1. Ga2BAs3 (Imm2), on the lattice of Ga2BP3: TPSS calculated min. direct gap 0.861 eV
2. ordered Hf0.5Zr0.5Se2 (C2/m): HISS calculated min. direct gap 1.361 eV
3. Ga2Se3 (I4_1md), biaxially strained by +1.2% in the (001) plane: GW (G0W0@r2SCAN) calculated min. direct gap 3.188 eV [lab value: unstrained Ga2Se3 (α, sphalerite, F-43m): smallest direct gap 2.1 eV]
4. CdS (P3_121): GGA-PBEsol (remark: doubtful: the cell may not be fully relaxed) calculated min. direct gap 0.927 eV [lab value: CdS (wurtzite, P63mc): band gap 2.45 eV]
5. GaAl2P3 (P31m): GGA-PBEsol calculated min. direct gap 1.847 eV
6. InSbGeTe4 (R3m), +1% biaxial strain in the (0001) plane: HSE calculated min. direct gap 0.936 eV
7. tetragonal PbTiO3 (P4mm): TPSSh calculated min. direct gap 3.625 eV
8. CsKSe (R-3m): HSE calculated min. direct gap 2.948 eV
9. Zn2GeSeS3 (Cm): HSE calculated min. direct gap 3.286 eV
10. Na2AuPO4 (I-42m), lattice parameters set to Na2AgPO4 values: HSE calculated min. direct gap 3.022 eV
11. Mg6SO3Se2 (P1): HSE calculated min. direct gap 2.849 eV
12. Hf2ZrS6 (Cm), +2% strain along [100], no Poisson relaxation: GGA-PBEsol calculated min. direct gap 0.983 eV
13. NiAs-type MgTe (P6_3/mmc): r²SCAN calculated min. direct gap 2.715 eV [lab value: MgTe (F-43m): band gap 3.5 eV (quoted in the Experimental column of Table 1)]
14. AgInSnTe3Se (P1): PBE0-1/3 calculated min. direct gap 2.614 eV
15. Zn2Hg2SeS3 (P1), lattice parameters set to Zn2Cd2SeS3 values: HSE calculated min. direct gap 1.300 eV
16. rutile-type ZrO2 (P42/mnm), at 8 GPa: HSEsol calculated min. direct gap 5.347 eV [lab value: ZrO2 (monoclinic, P21/c) at ambient pressure: smallest direct gap 5.3 eV (electron energy loss spectroscopy)]
17. In5Al2Sb7 (I-4m2): HSE calculated min. direct gap 0.743 eV, directional harmonic mean hole mass ⟨1/m_h*⟩⁻¹ 0.098 m_0
18. GaBP2 (P-4m2), -0.8% strain applied along the [100] axis: HSE calculated min. direct gap 1.424 eV
19. ordered Ga0.8Al0.2P (I-4), lattice parameters set to Ga4AlAs5 values: HSE calculated min. direct gap 2.047 eV
20. WOCl4 (P-1): HSE06+D3(BJ) calculated min. direct gap 3.001 eV
21. ordered Hf0.75Ti0.25O2 (C2/m), biaxially strained by -0.8% in the (001) plane: HSE calculated min. direct gap 4.243 eV
22. Sr2WCO6 (P-1): HISS calculated min. direct gap 3.318 eV, VRH shear modulus G 57.77 GPa, E_Hill 153.8 GPa, ν (Hill average) 0.331, polycrystalline longitudinal elastic wave velocity v_l 5.910 km s⁻¹, transverse elastic wave velocity in the polycrystal 2.970 km s⁻¹
23. RuGa2 (Fddd), biaxially strained by +1.5% in the (001) plane: CAM-B3LYP calculated min. direct gap 3.713 eV
24. zircon-type ScVO4 (I4_1/amd), under 4 GPa: HSE calculated min. direct gap 4.282 eV [lab value: ScVO4 (I41/amd) at ambient pressure: optical gap 3.49 eV (77 K, lowest band of the luminescence excitation spectrum)]